Compound; Symmetry; Case; Functional; Remark; Result; observed
ScSb₃Se₂Te₄; -; free-standing 2D crystal; DFT-PBE; -; "unit-cell parameter a 4.162 Å; lattice constant b 7.353 Å; average nearest-neighbor distance ⟨d_NN⟩ 2.843 Å; vertical distance between the top and bottom atoms 7.089 Å; minimum first-shell distance around Te 2.857 Å; longest Te–X distance (X = first-shell neighbor) 3.138 Å"; -
HfSiC2; P3m1; -; MACE-MPA-0 (machine-learned potential); without LO-TO splitting; highest Γ-point phonon frequency 1113 cm⁻¹; -
HfSi3O8; P3m1; -; DFT-PBE; -; electron effective mass 0.84 mₑ; -
BiSbSeTe₂; -; free-standing 2D crystal; DFT-r2SCAN; -; electron effective mass 0.11 mₑ; -
R8 silicon; No. 148; ε_[0001] = +0.5%, uniaxial; DFT-PBE; -; volume 18.3 A^3/atom; unstrained Si (Fd-3m): volume = 20.02 Å³/atom (diffraction)
tantalum pentoxide; No. 65; ε_[010] = +2%, uniaxial; DFT-PBE; -; volume 14.3 A^3/atom; unstrained Ta2O5 (Pmmm): volume = 12.73 Å³/atom (diffraction)
SnGeBi₄Se₈; -; free-standing 2D crystal, biaxially strained in plane by -1.2%; SCAN; doubtful; valence band maximum below the vacuum level 5.81 eV; -
SrNbPS6; P312; -; RPBE; doubtful: it includes the strain energy of another functional's geometry; formation energy from the elements -0.64 eV/atom; -
CaBiO3; P21/c; -; HSE06@PBE; -; calculated E_g^dir 2.170 eV; -
YScB₂S₆; No. 148; -; PET-OMat-S+D3(BJ) (machine-learned potential); -; bulk modulus K 74 GPa; -
SbBN₂; No. 38; -; vdW-DF-C09; doubtful: it includes the strain energy of another functional's geometry; formation energy from the elements -0.43 eV/atom; -
LaAgO2; R-3m; at 5 GPa; DFT-PBEsol; -; volume 18.1 A^3/atom; -
Ni; Fm-3m; -; DFT-PBE; -; total magnetic moment per atom 0.60 μB per atom; saturation moment per atom = 0.606 μB (at absolute zero)
BaCaZrNbO₆; No. 216; -; SevenNet-l3i5 (machine-learned potential); -; formation energy from the elements -2.90 eV/atom; -
Cr2PCl; P-4m2; -; DFT-PBE; -; "mass density 3.283 g/cm^3; average nearest-neighbor distance ⟨d_NN⟩ 2.415 Å; unit-cell parameter a 3.533 Å; cell length c 6.908 Å; avg. NN distance at the Cr site (4 neighbors) 2.473 Å"; -
D022-TiGa₃; -; +1.6% (100) biaxial strain, out-of-plane dimension fixed; DFT-PBEsol; -; "DOS near E_F (about ±0.2 eV) 0.358 states/eV per atom; average electron speed at the Fermi level 5.555 10⁵ m/s; E_strained − E_unstrained 4.950 meV/atom"; -
sodium bismuth sulfide; No. 187; -; DFT-HSE06; -; calculated band gap E_g 2.15 eV; NaBiS2 (alloy, Fm-3m): band gap = 1.4 eV (nanostructure, optical absorption)
In₂Al₂PAs₃; No. 160; -; DFT-r2SCAN; -; volume 20.0 A^3/atom; -
AlTaO4; P-4m2; -; DFT-HSE06; -; calculated E_g^dir 4.675 eV; -
Rb6ScAlO6; Cm; -; SevenNet-l3i5 (machine-learned potential); -; bulk modulus K 32 GPa; -
Ag₅CuSn₆; No. 164; biaxially strained by -1% in the (0001) plane; vdW-DF-cx; -; volume 22.2 A^3/atom; -
NiPd₂Zn; No. 123; -; revPBE; without LO-TO splitting; highest Γ-point phonon frequency 219 cm⁻¹; -
BaAl₂SnO₆; No. 155; P = 5 GPa; WC; doubtful: the gap is so narrow that the bands may be inverted; hole eff. mass (directional harmonic avg.) 0.993 mₑ; -
Mo₄GaTe₈; No. 216; -; PET-OMat-S (machine-learned potential); -; formation energy from the elements -0.28 eV/atom; -
PdNi₇Ge₄Si₄; No. 6; biaxially strained by +0.75% in the (001) plane; DFT-PBEsol; -; DOS near E_F (about ±0.4 eV) 0.326 states/eV per atom; -
ordered Hf₀.₇₅Zr₀.₂₅O₂; No. 111; biaxially strained by -1% in the (001) plane; PW91; -; calculated E_g^dir 4.572 eV; -
HfPtS₂Se₂; -; free-standing 2D crystal; DFT-PBE; -; CBM depth below vacuum 4.95 eV; -
InGaAlN₃; No. 8; -; SevenNet-0 (machine-learned potential); -; formation energy from the elements -0.60 eV/atom; -
La₂NiVO₆; No. 123; -; PET-OMat-S (machine-learned potential); -; lowest zone-center optical phonon frequency (negative if imaginary) -46.35 cm⁻¹; -
LaZrGa₂Pb₂; No. 38; -; DFT-PBEsol; -; calculated band gap E_g 0.00 eV; -
fcc iridium; -; -; DFT-PBEsol; -; volume 14.1 A^3/atom; volume = 14.15 Å³/atom (diffraction)
Pb₃ZrTi₂O₉; No. 99; biaxially strained by +1.5% in the (001) plane; PBE+U; -; hole eff. mass (directional harmonic avg.) 0.579 mₑ; -